## SnGe3O8 (Immm), at 600 K
r2SCAN results
a-axis phonon thermal conductivity κ_ph: 13 W/m-K
κ_L,b: 10 W/m-K
c-axis lattice thermal conductivity: 7.2 W/m-K

## Ga1 In1 S2 (I4/mcm, tetragonal), 300 K
r2SCAN results
a-axis phonon thermal conductivity κ_ph: 0.87 W/m-K
κ_L,b: 0.87 W/m-K
c-axis lattice thermal conductivity: 4.9 W/m-K

## Cu3PS4 (Pmn21), at 300 K
r2SCAN results
lattice thermal conductivity (k_L): 4.7 W/m-K
lattice thermal conductivity κ_pure of isotopically pure material: 4.7 W/m-K
κ_ph with boundary scattering for 100 nm grains: 2.1 W/m-K
thermal diffusivity α (lattice only): 2.2 mm²/s
constant-volume heat capacity: 2.14 MJ/(m³ K)
specific-heat-weighted anharmonic phonon linewidth in percent of frequency: 3.1

## Ge1 O6 Sc1 Ta1 (P4_2nm, tetragonal), 300 K
r2SCAN results
a-axis phonon thermal conductivity κ_ph: 11 W/m-K
κ_L,b: 11 W/m-K
c-axis lattice thermal conductivity: 9.3 W/m-K

## Ag2 S2 Se2 Sn1 Sr1 (C2, monoclinic), 300 K
r2SCAN+rVV10 results
lattice thermal conductivity (k_L): 0.53 W/m-K
lattice thermal conductivity κ_pure of isotopically pure material: 0.53 W/m-K
κ_ph with boundary scattering for 100 nm grains: 0.48 W/m-K
thermal diffusivity α (lattice only): 0.34 mm²/s
constant-volume heat capacity: 1.58 MJ/(m³ K)
specific-heat-weighted anharmonic phonon linewidth in percent of frequency: 7.6

## UB4O8 (C2/c), at 300 K
r2SCAN+U results
a-axis phonon thermal conductivity κ_ph: 12 W/m-K
κ_L,b: 12 W/m-K
c-axis lattice thermal conductivity: 12 W/m-K

## iodine(V) oxide (P2_1/c, monoclinic), 300 K
r2SCAN+rVV10 results
lattice thermal conductivity (k_L): 1.4 W/m-K
lattice thermal conductivity κ_pure of isotopically pure material: 1.4 W/m-K
κ_ph with boundary scattering for 100 nm grains: 1.3 W/m-K
thermal diffusivity α (lattice only): 0.66 mm²/s
constant-volume heat capacity: 2.16 MJ/(m³ K)
specific-heat-weighted anharmonic phonon linewidth in percent of frequency: 4.0

## Li4FeN2 (P-1), at 300 K
r2SCAN results
lattice thermal conductivity (k_L): 3.8 W/m-K
lattice thermal conductivity κ_pure of isotopically pure material: 3.8 W/m-K
κ_ph with boundary scattering for 100 nm grains: 3.0 W/m-K
thermal diffusivity α (lattice only): 1.5 mm²/s
constant-volume heat capacity: 2.59 MJ/(m³ K)
specific-heat-weighted anharmonic phonon linewidth in percent of frequency: 4.2

## K1 Nd1 Te2 (R-3m, rhombohedral), 300 K
r2SCAN+rVV10 results
a-axis phonon thermal conductivity κ_ph: 3.4 W/m-K
κ_L,b: 3.4 W/m-K
c-axis lattice thermal conductivity: 1.8 W/m-K

## barium orthothiosilicate (P2_1/m, monoclinic), 600 K
r2SCAN+rVV10 results
a-axis phonon thermal conductivity κ_ph: 0.63 W/m-K
κ_L,b: 0.77 W/m-K
c-axis lattice thermal conductivity: 0.77 W/m-K

## As1 Au1 Se1 (Pca2_1, orthorhombic), 600 K
r2SCAN+rVV10 results
a-axis phonon thermal conductivity κ_ph: 0.65 W/m-K
κ_L,b: 5.5 W/m-K
c-axis lattice thermal conductivity: 4.6 W/m-K

## cobalt monosulfide (C2/m, monoclinic), 300 K
r2SCAN+rVV10 results
a-axis phonon thermal conductivity κ_ph: 8.4 W/m-K
κ_L,b: 13 W/m-K
c-axis lattice thermal conductivity: 2.7 W/m-K

## Al5 As2 P1 Se3 (Pmm2, orthorhombic), 300 K
r2SCAN results
lattice thermal conductivity (k_L): 14 W/m-K
lattice thermal conductivity κ_pure of isotopically pure material: 15 W/m-K
κ_ph with boundary scattering for 100 nm grains: 7.1 W/m-K
thermal diffusivity α (lattice only): 9.3 mm²/s
constant-volume heat capacity: 1.54 MJ/(m³ K)
specific-heat-weighted anharmonic phonon linewidth in percent of frequency: 0.56

## O8 Sn1 V3 (P1, triclinic), 600 K
r2SCAN+U results
lattice thermal conductivity (k_L): 5.0 W/m-K
lattice thermal conductivity κ_pure of isotopically pure material: 5.0 W/m-K
κ_ph with boundary scattering for 100 nm grains: 3.9 W/m-K
thermal diffusivity α (lattice only): 1.4 mm²/s
constant-volume heat capacity: 3.67 MJ/(m³ K)
specific-heat-weighted anharmonic phonon linewidth in percent of frequency: 3.0

## Ga3 In1 N4 (P3m1, trigonal), 300 K
r2SCAN results
lattice thermal conductivity (k_L): 85 W/m-K
lattice thermal conductivity κ_pure of isotopically pure material: 95 W/m-K
κ_ph with boundary scattering for 100 nm grains: 30 W/m-K
thermal diffusivity α (lattice only): 35 mm²/s
constant-volume heat capacity: 2.43 MJ/(m³ K)
specific-heat-weighted anharmonic phonon linewidth in percent of frequency: 0.29
lab value: In0.25Ga0.75N (alloy, P63mc): thermal conductivity = 2.8 W/(m K) (film, 608 nm, 295 K, time-domain thermoreflectance)

## AuOF (R-3), at 600 K
r2SCAN results
a-axis phonon thermal conductivity κ_ph: 1.3 W/m-K
κ_L,b: 1.3 W/m-K
c-axis lattice thermal conductivity: 1.1 W/m-K